## Rb2CrVF10 in Pmc21
PBE+U results
net magnetic moment: 0.00 μB per atom

## VHfSSe3 in Pm
GGA-PBE results
net magnetic moment: 0.19 μB per atom

## rocksalt CrN in Fm-3m, on the lattice of VN
r²SCAN results
net magnetic moment: 1.44 μB per atom

## Cr2SeO6 in P42/mnm
r²SCAN results
net magnetic moment: 0.00 μB per atom

## Bi2FeAlO6 in R3, +1% uniaxial strain along [0001]
GGA-PBE results
net magnetic moment: 0.50 μB per atom

## C15 EuPd2
GGA-PBE results
net magnetic moment: 2.33 μB per atom
expt.: net moment 2.33 μB/atom (by magnetisation measurements, on a single crystal)

## K2FeGe2O6 in C222_1
PBE+U results
net magnetic moment: 0.36 μB per atom

## BaCoSO in Cmcm, -2% biaxial strain in the (100) plane
GGA-PBE results
net magnetic moment: 0.75 μB per atom

## eta-Mo3Co3C
GGA-PBE results
net magnetic moment: 0.48 μB per atom

## MnCoPt3Ni3 in P-4m2
GGA-PBE results
net magnetic moment: 1.13 μB per atom

## Co7Ge2Si2 in P3m1, +1% biaxial strain in the (10-10) plane
DFT-LDA results
net magnetic moment: 0.09 μB per atom

## Mn2AsPS6, atomically thin sheet, +1.5% biaxial strain in its plane
DFT-LDA results
net magnetic moment: 0.80 μB per atom

## BaSr2V2O6 in C2/m
r²SCAN results
net magnetic moment: 0.35 μB per atom

## MnCoSi in Pnma
LDA (VWN) results
net magnetic moment: 0.98 μB per atom

## β-AuMn
GGA-PBEsol results
remark: not the ground state
net magnetic moment: 2.07 μB per atom

## Co3FeSi4 in R3
GGA-PBE results
net magnetic moment: 0.11 μB per atom

## CrSBr in Pmmn
PBE+D2 results
net magnetic moment: 1.00 μB per atom
expt.: saturation moment per atom 0.9167 μB (orthorhombic layered van der Waals, single crystal, in a saturating field, magnetization)

## BaTi2HfO6 in R32
PW91 results
net magnetic moment: 0.17 μB per atom

## Ba2FeTaO6 in P4/mmm
RPBE results
net magnetic moment: 0.43 μB per atom

## Cd2MnOF4 in Cmcm
r²SCAN results
net magnetic moment: 0.62 μB per atom

## CdMnCl4, atomically thin sheet, +2.4% biaxial strain in its plane
GGA-PBEsol results
net magnetic moment: 0.83 μB per atom

## ZnNiSi2O6 in C2/c
GGA-PBEsol results
net magnetic moment: 0.20 μB per atom

## BiMnO3 in R3
DFT-LDA results
remark: not the ground state
net magnetic moment: 0.20 μB per atom
expt.: BiMnO3 (perovskite): saturation moment per atom 0.72 μB

## MnCr2S4 in C2/m
revTPSS results
net magnetic moment: 0.14 μB per atom
expt.: MnCr2S4 (Fd-3m): saturation moment per atom 0.1757 μB (single crystal, 1.8 K, SQUID magnetometry)